{"compound": "zinc blende copper monoxide", "system": "uniaxial strain ∥ [110]: -1.2%", "method": "MACE-MPA-0 (machine-learned potential)", "lowest optical phonon frequency at Γ (imaginary shown as negative) [1/cm]": 290.1}
{"compound": "Pd8Au2AlIn", "space_group": "P-1", "method": "DFT (PBEsol)", "average DOS within approximately ±0.4 eV of the Fermi level [states/eV per atom]": 0.627, "G_Hill [GPa]": 47.11, "aggregate Young's modulus Y (VRH) [GPa]": 130.2, "frequency of the highest optical mode at Γ in the computed cell [1/cm]": 217.8, "alloy formation enthalpy from the C2/m parent compounds Pd4AuIn and Pd4AuAl [meV per atom]": 4.155, "VRH Poisson's ratio": 0.382}
{"compound": "tetragonal barium molybdate(VI)", "system": "biaxially strained by +0.75% in the (001) plane", "method": "r2SCAN meta-GGA", "total (electronic + ionic) dielectric constant": 9, "experimental value": "unstrained BaMoO4 (I41/a): static permittivity 8.6 (polycrystal, microwave dielectric measurement)"}
{"compound": "indium sesquioxide", "space_group": "Pbcn", "system": "biaxially strained by +3% in the (010) plane", "method": "DFT-LDA", "theoretical bandgap energy [eV]": 0.7, "experimental value": "unstrained In2O3 (bixbyite, Ia-3): band gap 2.9 eV"}
{"compound": "cinnabar-type mercury(II) selenide", "method": "rVV10", "V/N [A^3/atom]": 28, "experimental value": "HgSe (F-43m): volume 28.15 Å³/atom (diffraction)"}
{"compound": "BaYAgS2Se", "space_group": "Cmcm", "method": "r2SCAN meta-GGA", "V/N [A^3/atom]": 26}
{"compound": "magnesium dicarbide", "space_group": "P6/mmm", "system": "with the lattice vectors of MgB2", "method": "r2SCAN meta-GGA", "ρλ figure of merit for basal-plane transport [10⁻¹⁶ Ω m²]": 4.023, "c-axis resistivity–mean free path product [10⁻¹⁶ Ω m²]": 19.56}
{"compound": "Ru4PtAl5", "space_group": "P4/mmm", "method": "HSE06 hybrid DFT", "elastic modulus C33 [GPa]": 381.1, "elastic modulus C44 [GPa]": 115.2, "VRH Poisson's ratio": 0.287, "polycrystalline longitudinal elastic wave velocity vl [km s⁻¹]": 6.312, "polycrystalline transverse sound velocity [km s⁻¹]": 3.447, "Debye temperature derived from elastic moduli [K]": 482.8}
{"compound": "CsRbK2S2", "space_group": "P4mm", "method": "HSE12", "theoretical bandgap energy [eV]": 3.5}
{"compound": "PbMgCd2TeSSe2", "space_group": "P1", "method": "DFT (PBEsol)", "remark": "doubtful", "reciprocal of the direction-averaged inverse hole effective mass [m₀]": 0.665}
{"compound": "lithium zinc orthophosphate", "space_group": "I-4", "method": "MACE-MPA-0 (machine-learned potential)", "remark": "without LO-TO splitting", "highest optical phonon frequency at Γ [1/cm]": 950}
{"compound": "In5AlP2As4", "space_group": "R3", "method": "DFT-LDA", "reciprocal of the direction-averaged inverse hole effective mass [m₀]": 0.079}
{"compound": "FeSi-type PtAl", "method": "DFT-LDA", "V/N [A^3/atom]": 14}
{"compound": "Ga3AsSb2", "space_group": "P3m1", "method": "MGGAC", "theoretical bandgap energy [eV]": 0.5}
{"compound": "Y2Ru2Zn", "space_group": "Immm", "method": "r2SCAN meta-GGA", "length of lattice vector a [Å]": 4.304, "b-axis length [Å]": 5.523, "cell parameter along the c axis [Å]": 8.356, "ρ [g/cc]": 7.446, "average nearest-neighbor distance [Å]": 2.678, "distance from zinc to the closest atom in its first coordination shell [Å]": 2.636}
{"compound": "TiSi2-type RuAl2", "system": "-3% (001) biaxial strain, out-of-plane dimension fixed", "method": "PET-MAD-S 1.6 (machine-learned potential)", "strain energy Es [meV per atom]": 31.62, "mean biaxial stress (tension positive) [GPa]": -13.30}
{"compound": "Zn6HgSe3Te4", "space_group": "R3m", "method": "r2SCAN meta-GGA", "remark": "without LO-TO splitting", "highest optical phonon frequency at Γ [1/cm]": 228}
{"compound": "ZrWCoSi2", "space_group": "I-4m2", "system": "+3% biaxial strain in the (110) plane", "method": "SevenNet-l3i5 (machine-learned potential)", "lowest optical phonon frequency at Γ (imaginary shown as negative) [1/cm]": -55.64}
{"compound": "zinc blende Si0.5Ge0.5", "system": "biaxially strained by -1.2% in the (110) plane", "method": "PET-MAD-S 1.6 (machine-learned potential)", "strain energy Es [meV per atom]": 3.342, "mean biaxial stress (tension positive) [GPa]": -2.072}
{"compound": "Cd4STe3", "space_group": "I-42m", "method": "r2SCAN meta-GGA", "V/N [A^3/atom]": 33}
{"compound": "BaAgGa3", "space_group": "I4mm", "method": "HSE06 hybrid DFT", "theoretical bandgap energy [eV]": 0.0}
{"compound": "ordered Hg0.75Zn0.25S", "space_group": "R3m", "method": "SevenNet-0 (machine-learned potential)", "elastic modulus C44 [GPa]": 11.71, "VRH Poisson's ratio": 0.375, "polycrystalline longitudinal elastic wave velocity vl [km s⁻¹]": 3.243, "polycrystalline transverse sound velocity [km s⁻¹]": 1.452, "Debye temperature derived from elastic moduli [K]": 166.2}
{"compound": "Ca4O3", "space_group": "P-43m", "method": "DFT (PBEsol)", "remark": "without LO-TO splitting", "highest optical phonon frequency at Γ [1/cm]": 395}
{"compound": "wurtz-stannite CZSiS", "system": "pressurized to 10 GPa", "method": "DFT (PBEsol)", "total (electronic + ionic) dielectric constant": 9}